Simulation summary

KF3 in R-3m
functional: r2SCAN
ρ_calc: 2.75 g/cm3
decomposition energy (negative if stable): 15 meV per atom
cohesive energy: 2.43 eV atom⁻¹

BeNaH3 in Pnma
functional: HSE06
atomic volume: 10.3 Å³ per atom

M'-type TaYO4, temperature: 300
functional: Boltzmann equation in PET-OMAD, on a structure that the potential relaxed and DFT didn't
ratio of coherences' conductivity κ_C to total lattice thermal conductivity at 300 K (Boltzmann equation, machine-learned force field): 6 %
4-phonon scattering normalised by total scattering for heat-transporting modes at 300 K (phonon Boltzmann equation, MLFF): 4 %
MLIP-BTE mean free path Λ_50 at 50% thermal conductivity accumulation at 300 K: 18.9 nm

Al3Pt2 in P-3m1
functional: phonons alone in PBEsol, at 300 K
electron MFP at 300 K: 29.8 nm

galena (PbS)
functional: r2SCAN
high-frequency dielectric constant: 14.36
observed: electronic permittivity 17.2 (cubic)

Ti2O6Te in P21
functional: r²SCAN+D4
remark: without LO-TO splitting
top zone-centre optical mode: 824 cm-1

TiBaO3 in Cmc21
functional: r2SCAN
frequency of the highest optical mode at q = 0 neglecting LO–TO splitting: 748 cm-1
wavenumber of the most intense Raman band in the 120–400 cm⁻¹ region: 233 cm-1
absolute Raman efficiency of the dominant line in the 120–400 cm⁻¹ window: 1293.6 10⁻⁹ per cm and steradian
differential Raman cross-section per unit volume summed over all non-LO lines between 120 and 400 cm⁻¹: 6492.1 10⁻⁹ per cm and steradian
area of the strongest Raman peak at 120–400 cm⁻¹ normalized to the total area above 50 cm⁻¹ (LO phonons omitted): 16 %
observed: TiBaO3 (P4mm): highest zone-centre phonon 515 cm⁻¹ (single crystal, Raman)

InLaO2 in R-3m
functional: r²SCAN with independent particles and G0W0's gap, at long wavelengths
long-wavelength birefringence in the independent-particle approximation: 0.261
long-wavelength refractive index (IPA): 2.57

Hg3AsS4Cl in P31c
functional: r²SCAN+rVV10
ρ_calc: 6.34 g/cm3
decomposition energy (negative if stable): 65 meV per atom
cohesive energy: 2.38 eV atom⁻¹

Y2O2S in P63/mmc
functional: HSE06
theoretical lowest direct bandgap: 4.17 eV

MgZn5O6 in Cmmm
functional: r2SCAN
atomic volume: 12.3 Å³ per atom

CaBa2B6O12 in R-3
functional: HSE06
E_form: -2.82 eV atom⁻¹

Nb2AcKO7 in Cmc21
functional: r2SCAN
E_form: -3.10 eV atom⁻¹

Li2GeSe3 in Cmc21
functional: r2SCAN
remark: without LO-TO splitting
top zone-centre optical mode: 348 cm-1

antiperovskite BiSr3N
functional: DD-r²SCANH with spin-orbit coupling
theoretical band-gap energy: 0.81 eV
observed: band gap 0.89 eV (powder, diffuse reflectance)

Cs6HgSe4 in P63mc
functional: r²SCAN, of the electrons alone, at long wavelengths
n_max − n_min: 0.017
RI: 2.026

Ir2Lu5 in C2/c
functional: r²SCAN+rVV10, from the Fermi surface
mean plasma frequency: 1.80 eV

Nb2Ti in P-3m1
functional: phonons alone in r²SCAN, at 300 K
electronic mean free path ℓ at T = 300 K calculated with r²SCAN: 1.7 nm

ZrBa2Se4 in P42/ncm
functional: r²SCAN+rVV10
static dielectric constant κ: 34.4

NaRbS in P4/nmm
functional: DD-RSH-CAM with spin-orbit coupling
theoretical DD-RSH-CAM minimum direct gap minus fundamental gap: 0.08 eV

NiCaPF in P4/nmm
functional: phonons alone in PBEsol, at 300 K
electron MFP at 300 K: 4.3 nm

In2ZnPd3 in P-3m1
functional: r2SCAN
bulk modulus B: 140 GPa
shear modulus G: 28 GPa
Young's modulus: 78 GPa

CsBiO2 in C2/c
functional: vdW-DF-cx
atomic volume: 23.6 Å³ per atom

BiTlSe2 in R-3m
functional: r2SCAN
high-frequency dielectric constant: 16.63